{"compound": "ZrMnFeSi2", "space_group": "I-4m2, No. 119", "method": "DFT-r2SCAN", "atomic volume [Å3/atom]": 14.4}
{"compound": "RbNpSn2Br8", "space_group": "P2/m, No. 10", "method": "r2SCAN+rVV10", "atomic volume [Å3/atom]": 36.7}
{"compound": "VPtGa", "space_group": "Cmmm, No. 65", "method": "DFT-r2SCAN", "atomic volume [Å3/atom]": 14.5}
{"compound": "Np3(SH)S5", "space_group": "Cmc21", "method": "DFT-r2SCAN", "atomic volume [Å3/atom]": 23.1}
{"compound": "Ba2SrBiO6", "space_group": "P21/c", "method": "DFT-r2SCAN", "atomic volume [Å3/atom]": 17.3}
{"compound": "AgAu5Bi", "space_group": "P4/mmm", "method": "DFT-r2SCAN", "atomic volume [Å3/atom]": 20.4}
{"compound": "C5H8BF3N2", "space_group": "P21/m, No. 11", "method": "r2SCAN+rVV10", "atomic volume [Å3/atom]": 8.8, "expt.": "volume = 9.34 Å³/atom (173 K, diffraction)"}
{"compound": "MgCoO3", "space_group": "Pnma, No. 62", "method": "r2SCAN+U", "atomic volume [Å3/atom]": 8.8}
{"compound": "Sr2CoPdIn4", "space_group": "Amm2, No. 38", "method": "DFT-r2SCAN", "atomic volume [Å3/atom]": 24.7}
{"compound": "Ca3Y3Pd4", "space_group": "Amm2, No. 38", "method": "DFT-r2SCAN", "atomic volume [Å3/atom]": 24.6}
{"compound": "YScCS", "space_group": "R3m, No. 160", "method": "DFT-r2SCAN", "atomic volume [Å3/atom]": 17.1}
{"compound": "Mg2ZnNpO6", "space_group": "R3", "method": "r2SCAN+U", "atomic volume [Å3/atom]": 11.4}